formula; space group; system; method; remark; result; expt.
Si2CGe; R3m; neutral C-on-Ge antisite, under +0.5% of biaxial strain in the (0001) plane (on the ordered crystal's own axes), 28-atom cell, from the pure elements; DFT-LDA; doubtful: it includes the strain energy of another functional's geometry; formation energy -0.18 eV; -
Ga3AlAsN3; Pm; -; DFT (PBEsol); -; "mean distance from N to its 4 nearest neighbours 1.996 Å; mean distance from As to its 4 nearest neighbours 2.328 Å"; -
SrCu2As2; I4/mmm; Au_Cu, 1 in 10; r2SCAN meta-GGA; -; substitution energy 0.29 eV; -
Sc3GaN4(100); I4/mmm; 9.0 Å film; r2SCAN meta-GGA; -; electron affinity 2.65 eV; -
AgPb(110); Pm-3m; 7.8 Å film; EAM (force field); -; surface energy 0.57 J/m²; -
Ge4SSe2Te; Pm; neutral Ge vacancy (next to 2 Se and 1 Te), 32-atom cell, from the pure elements; DFT-LDA; -; formation energy 1.01 eV; -
Si3C2Ge(100); Imm2; 6.4 Å film; DFT (PBEsol); -; calculated band gap 0.35 eV; -
YPt5; P6/mmm; -; vdW-DF-cx; doubtful: it includes the strain energy of another functional's geometry; formation energy -0.64 eV per atom; -
BiRuO3; R3c; V_O^0, 30-atom cell; DFT (PBE); doubtful; density of states within about 0.4 eV of the Fermi level 0.630 states/eV per atom; -
VSe; -; (11-20) film, about 7 Å thick; DFT (PBE); not the ground state; "density of states within about 0.4 eV of the Fermi level 1.030 states/eV per atom; spin polarisation near the Fermi level 43.44 %; largest spin moment on one atom 1.967 μB"; -
MgHgZnTe3; P3m1; (11-20) surface, 4.5 Å film; DFT (PBEsol); -; surface energy 0.23 J/m²; -
Sn4As3(10-11); R-3m; 7.0 Å film; DFT (PBEsol); -; "mean distance to the nearest neighbour 2.744 Å; distance between the film's outermost nuclei 5.941 Å; shortest distance between two atoms 2.682 Å"; -
In6P3Sb2As; P31m; -; DFT (PBEsol); -; calculated band gap 0.00 eV; -
WTiO4; P-421m; Ti_W^0, 24-atom cell, from the pure elements; PET-OMAD-S (machine-learned potential); -; formation energy -3.59 eV; -
AgCuIn4; I422; -; DFT (PBE); -; formation energy 0.00 eV per atom; -
HfZr3O8; Pmm2; Hf_Zr^0 (site 1 of 2), 24-atom cell; HSE06@PBE; -; "calculated widest gap near the Fermi level 6.226 eV; calculated gap between filled and empty levels 6.226 eV"; -
trigonal Te; P3121; I_Te, 1 in 27; DFT-LDA; doubtful: it includes the strain energy of another functional's geometry; substitution energy -0.24 eV; -
Ta2NbWMo2; Cmm2; Hf_Nb, 1 in 4; DFT (PBEsol); -; substitution energy 0.49 eV; -
Mg3Sb2As2P2; Cmm2; Si_As, 12.5% Si; DFT (PBEsol); -; density of states within about 0.4 eV of the Fermi level 0.285 states/eV per atom; -
BP; I-4m2; Si_P, under +1.6% of biaxial strain in the (001) plane, 1 in 16; SevenNet-l3i5+D3(BJ) (machine-learned potential); -; substitution energy 0.95 eV; -
TiS(11-20); P-6m2; 9.6 Å film; DFT (PBE); doubtful: it includes the strain energy of another functional's geometry; surface energy 1.74 J/m²; -
Zn2SO; Cm; (010) surface, 15.6 Å film; DFT (PBEsol); -; electron affinity 4.38 eV; -
SiGe3S8; C2; V_S^0 (site 3 of 4), 24-atom cell; HSE06@PBE; -; "calculated widest gap near the Fermi level 2.046 eV; calculated gap between filled and empty levels 2.046 eV"; -
Cu; -; H_i^0, 27-atom cell; r2SCAN meta-GGA; -; largest shift of a host atom 0.040 Å; -
Al4GaB7N12; P3m1; -; DFT (PBEsol); -; "longitudinal speed of sound in a polycrystal 11.49 km/s; transverse speed of sound in a polycrystal 6.713 km/s; elastic Debye temperature 1117 K"; -
SrSn2Pb; P4/mmm; -; MACE-MPA-0 (machine-learned potential); -; elastic Debye temperature 168.9 K; -
Ge2Sb2S5; P-3m1; -; r2SCAN+rVV10; -; "lattice constant a 3.849 Å; lattice constant c 15.53 Å; density 4.576 g/cm³; mean distance to the nearest neighbour 2.671 Å; mean spacing of the layers 15.53 Å"; -
YScInGaN4; P2/m; -; PBE0; doubtful: it includes the strain energy of another functional's geometry; energy of mixing from YScIn2N4 and YScGa2N4 in the P2/m structure 55.62 meV/atom; -
WMoSe4; P-6m2; Te_Se (next to 3 Mo), 1 in 16; DFT-LDA; -; "calculated widest gap near the Fermi level 0.707 eV; calculated gap between filled and empty levels 0.707 eV"; Mo0.5W0.5Se2 (monolayer, P63/mmc): optical gap = 1.65 eV (monolayer, 12 K, photoluminescence)
In2YAlN4; Pm; Pb_Y, 1 in 4; DFT (PBE); doubtful: it includes the strain energy of another functional's geometry; substitution energy 4.92 eV; -
A-type Ce2O3; -; -; SevenNet-l3i5 (machine-learned potential); -; volume 15.4 Å³ per atom; Ce2O3 (P321): volume = 15.80 Å³/atom (diffraction)
MgHfO3; R-3; -; DFT (PBE); -; "lattice constant a 5.334 Å; lattice constant c 14.23 Å; density 7.127 g/cm³; mean distance to the nearest neighbour 2.044 Å; mean distance from Hf to its 6 nearest neighbours 2.104 Å"; -